DFT results

HSE06 hybrid DFT predicts that CdSn [Pm-3m] has a density of electronic states g(E) within roughly 0.2 eV on either side of the Fermi level of 0.424 states/eV per atom.
r2SCAN meta-GGA gives NiCuIn4 [P4/mmm] (in the unit cell of NiAgIn4) an average nearest-neighbor distance of 2.738 Å and a Cu-site bond length averaged over the 8 nearest neighbours of 2.797 Å.
MS-PBEl predicts that Zr3Nb3SiAs2 [P-62m] has a density of electronic states g(E) within roughly 0.2 eV on either side of the Fermi level of 1.214 states/eV per atom.
MACE-MPA-0 (machine-learned potential) gives FeMn3Al2 [P4/mmm] an atomic volume of 12 Å³ per atom.
DFT-LDA predicts that HgLaScCd [F-43m] has an atomic volume of 24 Å³ per atom.
PET-OMat-S (machine-learned potential) gives chalcopyrite AgAlSe2 a lowest ω_opt(Γ) (< 0 if imaginary) of 27.23 cm^-1.
HSE06 hybrid DFT gives PdCu [P4/mmm] (on the lattice of AuCu) a density of electronic states g(E) within roughly 0.2 eV on either side of the Fermi level of 0.331 states/eV per atom and an average v_F of 8.992 10⁵ m/s.
GGA-PBEsol predicts that RuCo2Si3 [P4/mmm] (remark: without LO-TO splitting) has a highest-frequency Γ mode without LO–TO splitting of 446 cm^-1.
r²SCAN+D3(BJ) gives BeHF [I2_12_12_1] ((100) plane strained biaxially by -3%) an atomic volume of 9 Å³ per atom.
GGA-PBEsol predicts that Ta4Mo [R-3m] has a density of electronic states g(E) within roughly 0.2 eV on either side of the Fermi level of 1.053 states/eV per atom, a polycrystalline shear modulus in the Voigt-Reuss-Hill approximation of 72.56 GPa, a Young's modulus E in the Hill approximation of 196.2 GPa, a single-crystal elastic constant C11 of 310.1 GPa, a single-crystal elastic constant C12 of 181.8 GPa and a single-crystal elastic constant C13 of 167.7 GPa.
r2SCAN meta-GGA gives Al3B2As5 [R3m] ((10-10) plane strained biaxially by +2.4%) an energy relative to the unstrained structure of 13.53 meV/atom and a direction-averaged in-plane stress σ_ip (positive for tension) of 4.546 GPa.
r²SCAN+D3(BJ) predicts that Li2TlAsO4 [I-42m] has a ΔH_f of -1.7 eV atom⁻¹.
PBEsol+DMFT predicts that HfTi2S5Se [P3m1] (in the unit cell of HfZr2S5Se) has a largest long-lived d-shell local moment in the paramagnetic state of 0.000 Bohr magnetons and a max. d-shell μ_inst of 1.427 Bohr magnetons.
SCAN+rVV10 gives NiCuSb2 [P-3m1] an atomic volume of 18 Å³ per atom. As measured, NiCuSb2 (P-3m1) has a volume of 18.26 Å³/atom (diffraction).
r2SCAN meta-GGA predicts that Zr3CuAu2Ga3Sn3 [P-1] (-3% biaxial strain in the (010) plane) has a lowest ω_opt(Γ) (< 0 if imaginary) of 38.86 cm^-1.
GGA-PBEsol gives WNi3Ga2 [P4/mmm] an atomic volume of 12 Å³ per atom.